DFT results

[MACE-MPA-0 (machine-learned potential)] Ge3C in R-3m, +0.8% biaxial strain in the (0001) plane (remark: without LO-TO splitting): maximum zone-center phonon frequency (no LO-TO splitting) = 502 cm^-1
[GGA-PBEsol] In1 Ir1 Zn1 Zr1 in F-43m (remark: without LO-TO splitting): maximum zone-center phonon frequency (no LO-TO splitting) = 193 cm^-1
[rVV10] Mo1 Nb2 S8 Zr1 in P3m1 (remark: without LO-TO splitting): maximum zone-center phonon frequency (no LO-TO splitting) = 397 cm^-1
[rVV10] Hf1 Nb1 Pt1 S6 in P3m1, on the lattice of HfTiPtS6 (remark: without LO-TO splitting): maximum zone-center phonon frequency (no LO-TO splitting) = 349 cm^-1
[r²SCAN] F4 La2 Se2 Sr1 in I4/mmm (remark: without LO-TO splitting): maximum zone-center phonon frequency (no LO-TO splitting) = 371 cm^-1
[GGA-PBEsol] indium oxide in Pbcn, -1.5% uniaxial strain along [010] (remark: without LO-TO splitting): maximum zone-center phonon frequency (no LO-TO splitting) = 602 cm^-1; vs observed: unstrained In2O3 (cubic bixbyite, Ia-3): highest zone-centre phonon 628 cm⁻¹ (powder, 300 K, Raman scattering)
[GGA-PBEsol] N1 Pt1 Ti3 in Pm-3m, on the lattice of Cr3PtN (remark: without LO-TO splitting): maximum zone-center phonon frequency (no LO-TO splitting) = 939 cm^-1
[PET-MAD-S 1.6 (machine-learned potential)] Ba1 Sb2 Sn1 Zn1 in Cmc21 (remark: without LO-TO splitting): maximum zone-center phonon frequency (no LO-TO splitting) = 148 cm^-1
[GGA-PBEsol] 2H-YCuO2 in P63/mmc, -1.6% biaxial strain in the (10-10) plane (remark: without LO-TO splitting): maximum zone-center phonon frequency (no LO-TO splitting) = 761 cm^-1
[r²SCAN] MoNi4 in I4/m (remark: without LO-TO splitting): maximum zone-center phonon frequency (no LO-TO splitting) = 261 cm^-1
[r²SCAN] Cd3 Mg1 S1 Se3 in R3m (remark: without LO-TO splitting): maximum zone-center phonon frequency (no LO-TO splitting) = 307 cm^-1
[HSE] In3YSb2Te6 in Cm (remark: without LO-TO splitting): maximum zone-center phonon frequency (no LO-TO splitting) = 168 cm^-1